First-principles data

Formula; Space group; Method; Shear modulus [GPa]; Young's modulus [GPa]; lab value
cuprous selenide (Cu2Se); P4212; r2SCAN meta-GGA; 19; 46; -
CaPt8; I4/mmm; r2SCAN meta-GGA; 79; 211; -
bismuth vanadium tungsten oxide (Bi4V2W2O17); P1; r²SCAN+U; 29; 67; -
Al2TeO6; P42/mnm; r2SCAN meta-GGA; 147; 363; -
barium bismuth oxide (Ba2Bi2O5); P21/c; r2SCAN meta-GGA; 25; 64; -
cesium copper phosphide (CsCu4P2); R-3m; r2SCAN meta-GGA; 28; 75; -
hafnium gallium carbide (Hf2GaC); R-3m; r2SCAN meta-GGA; 101; 246; -
magnesium tin arsenide (MgSnAs2); P-4m2; r2SCAN meta-GGA; 25; 65; -
HgNa2SiS4; I-4; r2SCAN meta-GGA; 10; 27; -
hafnium silicide (Hf5Si4); Pnma; r2SCAN meta-GGA; 92; 229; -
LiCu5Pt6O12; P2/m; r2SCAN meta-GGA; 45; 124; -
cobalt hafnium telluride (CoHf2Te2); C2/m; r²SCAN+rVV10; 12; 33; -
CsTa3S6; P63/mcm; r2SCAN meta-GGA; 22; 56; -
Ta6BCN; P312; r2SCAN meta-GGA; 138; 352; -
tungsten molybdenum antimonide (W16Mo15Sb); Immm; r2SCAN meta-GGA; 139; 359; -
orthorhombic inverse perovskite Sr3SiO; -; r2SCAN meta-GGA; 36; 87; -
CaPrGe3; Cmcm; r2SCAN meta-GGA; 28; 73; -
Ba2ZrNbO6; R-3m; r2SCAN meta-GGA; 38; 105; -
intermetallic OsRh2Pt; I4/mmm; r2SCAN meta-GGA; 186; 467; -
TlCoO4H2; Cm; r²SCAN+rVV10; 34; 92; -
ZnThAsN; P4/nmm; r²SCAN+rVV10; 50; 125; -
α′-InAg3; Pm-3m; r2SCAN meta-GGA; 19; 53; InAg3 (alloy, P63/mmc): Young's modulus 82.3 GPa (303 K, nanoindentation)
intermetallic Mn2FeGaAl2; C2/m; r2SCAN meta-GGA; 70; 173; -
lanthanum osmium iridium boride (LaOsIrB2); Fdd2; r2SCAN meta-GGA; 67; 181; -
Al2Zn2Ir5NaAs; P4/nmm; r2SCAN meta-GGA; 62; 158; -
Zr8B5AsN4; P63/mmc; r2SCAN meta-GGA; 150; 367; -
copper magnesium aluminum telluride (CuMg2AlTe4); Pc; r²SCAN+rVV10; 17; 47; -
Mg10Zn5RuF32; Pmmm; r2SCAN meta-GGA; 46; 120; -
barium carbide (Ba2C3); C2/m; r2SCAN meta-GGA; 19; 51; -
intermetallic Co3Ru; P-6m2; r2SCAN meta-GGA; 115; 297; -
Ir3AuSn4; Pmn21; r2SCAN meta-GGA; 51; 137; -
calcium terbium selenide (Ca2Tb2Se5); P-3m1; r²SCAN+rVV10; 20; 52; -